Calculations on C₂Si₃Sn (Cm, No. 8) with DFT (r2SCAN) yield a lattice constant a of 6.052 Å, a lattice constant b of 3.494 Å, a lattice constant c of 8.959 Å, a density of 3.979 g/cm³, a mean distance to the nearest neighbour of 1.989 Å and a mean distance from Sn to its 3 nearest neighbours of 2.188 Å.

With DFT (r2SCAN), we obtain for dicalcium cuprate (Immm, No. 71) (ε_biax = -1% in the (100) plane) a lattice constant a of 3.264 Å, a lattice constant b of 3.747 Å, a lattice constant c of 11.98 Å, a density of 4.347 g/cm³, a mean distance to the nearest neighbour of 2.026 Å and a shortest distance from Ca to its first shell of neighbours of 2.277 Å. In the lab, Ca2CuO3 (Immm) shows a = 3.259, b = 3.779, c = 12.239 Å (diffraction, on the paper's own axes). In the lab, unstrained Ca2CuO3 (Immm) shows a density of 4.28 g/cm³ (single crystal, directly measured density).

With vdW-DF3-opt2, we obtain for GaV (Cmcm, No. 63) a lowest optical phonon at the zone centre (negative if imaginary) of 14.22 cm⁻¹.

With PBEsol+DMFT, we obtain for NbCoNiAl (F-43m) (+1% uniaxial strain along [111]) a largest lasting moment of a d shell in the paramagnet of 0.478 μB, a largest instantaneous moment of a d shell of 1.722 μB and a mass enhancement of the quasiparticles of 1.564.

Calculations on AuCuMgTi (F-43m, No. 216) with hybrid DFT (HSE06) yield a density of states within about 0.2 eV of the Fermi level of 0.380 states/eV per atom and a mean Fermi velocity of 5.009 10⁵ m/s.

With PET-OMat-S (machine-learned potential), we obtain for Mo₂PSi (P4mm, No. 99) a volume of 14.0 Å³/atom.

With HISS, we obtain for YInGe2O7 (C2) (+2% biaxial strain in the (001) plane) a computed smallest direct gap of 5.595 eV.

Calculations on rocksalt gallium nitride (Fm-3m, No. 225) (biaxially strained by +4.5% in the (110) plane, cell otherwise fixed) with DFT (r2SCAN) (remark: without LO-TO splitting) yield a highest zone-center phonon of 165 cm-1. When unstrained GaN (F-43m) is measured, the highest zone-centre phonon is 552 cm⁻¹.